Simulation summary

1. Th2TeS (space group P63/mmc): r2SCAN+rVV10 decomposition energy (negative if stable) 36 meV per atom, density of states at the Fermi energy 0.87 per eV per atom
2. Ge3Se4 (space group C2/m): r2SCAN+rVV10 volume 27.2 A^3/atom
3. intermetallic VCu2Bi (space group P4/mmm): r2SCAN+rVV10 formation energy from the elements 0.06 eV/atom
4. cristobalite-type boron arsenate: r2SCAN+rVV10 volume 11.2 A^3/atom; vs observed: volume 11.26 Å³/atom (diffraction)
5. Ni2SnRuO6 (space group R3): r2SCAN+U+rVV10 magnetization M 0.20 μB/atom
6. InSbSiSe5 (space group P3m1): r2SCAN+rVV10 formation energy from the elements -0.26 eV/atom
7. TiNi4P2 (space group P42/mnm), (221) surface: r2SCAN surface energy 1.85 J/m^2
8. Ni3NbO6 (nickel niobium oxide) (space group R3): r2SCAN+U formation energy from the elements -1.75 eV/atom
9. Co2GaB (cobalt gallium boride) (space group Amm2): r2SCAN formation energy from the elements -0.08 eV/atom
10. Sb2SiS5 (space group P2/c): r2SCAN+rVV10 magnetization M 0.00 μB/atom
11. antiperovskite Mn3RhN (space group Pm-3m): r2SCAN modulus of rigidity 93 GPa, modulus of elasticity in tension 233 GPa
12. Zr6MnRu3Zn2O2(0001) surface (space group R-3m): r2SCAN surface energy 1.93 J/m^2
13. NbSe (niobium monoselenide) (space group P-1), without spin polarization: r2SCAN+rVV10 density 7.36 g/cm³, cohesive energy (E_coh) 5.60 eV/atom, density of states at the Fermi energy 0.475 per eV per atom
14. Ba2ScSi2O7Br (space group P4bm): HSE06 magnetization M 0.00 μB/atom
15. intermetallic LiZrCo4 (space group F-43m): r2SCAN density 7.10 g/cm³, cohesive energy (E_coh) 4.45 eV/atom, density of states at the Fermi energy 1.048 per eV per atom
16. Cr2GeC (chromium germanium carbide) (space group R-3m): r2SCAN modulus of rigidity 82 GPa, modulus of elasticity in tension 204 GPa; vs observed: Cr2GeC (P63/mmc): shear modulus 80 GPa (ultrasound), Young's modulus 245 GPa